Calculations on Ge2 Mo1 Si2 W1 in Amm2 with WC yield a calculated E_gap of 0.00 eV. With optB86b-vdW, we obtain for a (1 1 0)-oriented Heusler LiAg2Sn surface in Fm-3m (slab thickness = 9.3 Å) a calculated E_gap of 0.00 eV. Calculations on a (10-10)-oriented Ga1 Ni1 Ti1 surface in P-62m (slab thickness = 11.6 Å) with DFT-r2SCAN yield a calculated E_gap of 0.00 eV. With DFT (LDA), we obtain for a (0 0 1)-oriented Al12 Nb1 surface in Im-3 (slab thickness = 3.8 Å) a calculated E_gap of 0.00 eV. In experiments on Mg0.5Zn0.5O (alloy), the band gap is 4.5 eV (film, metastable solid solution). With PBE0@PBE, we obtain for ordered Mg0.5Zn0.5O in P3m1 a calculated E_gap of 4.21 eV. Calculations on a sheet of WO2 in P63/mmc (1 layer) with GLLB-SC yield a calculated E_gap of 2.04 eV. Calculations on the (11-20) surface of GeBiTe2 in R-3m (6.2 Å film) with BLYP yield a calculated E_gap of 0.00 eV. In the lab, Sb2 Se1 Te2 (alloy, R-3m) shows a band gap of 0.38 eV (4.2 K, infrared transmission). With HSE06@PBE, we obtain for Sb2 Se1 Te2 in R3m a calculated E_gap of 0.22 eV. With DFT (LDA), we obtain for the (010) surface of AlNbO4 in Pnc2 (6.9 Å film) a calculated E_gap of 2.72 eV. With HSE06@PBE, we obtain for ordered Sn0.5Ge2.5N4 in Pm a calculated E_gap of 2.98 eV. Experimentally, bulk YPO4 (I41/amd) has an optical gap of 8.55 eV (powder, 7 K, exciton peak in VUV luminescence excitation spectrum). Calculations on a (1 1 0)-oriented xenotime yttrium orthophosphate surface in I41/amd (slab thickness = 9.7 Å) with DFT-PBEsol yield a calculated E_gap of 4.87 eV. Calculations on the (010) surface of PdNiGe2 in Pmc21 (11.9 Å film) with DFT-PBE yield a calculated E_gap of 0.00 eV. Calculations on a sheet of Hf2SeS3 with HSE03 yield a calculated E_gap of 1.51 eV. Calculations on ordered PbS0.8Se0.2 in R-3m with MS2 yield a calculated E_gap of 0.36 eV. Calculations on Cl2 La1 Lu1 O2 in Imma with DFT-PBE yield a calculated E_gap of 4.47 eV. With DFT (LDA), we obtain for a (0 1 0)-oriented ordered Cd0.5Zn0.5O surface in Pmn21 (slab thickness = 12.2 Å) a calculated E_gap of 0.00 eV.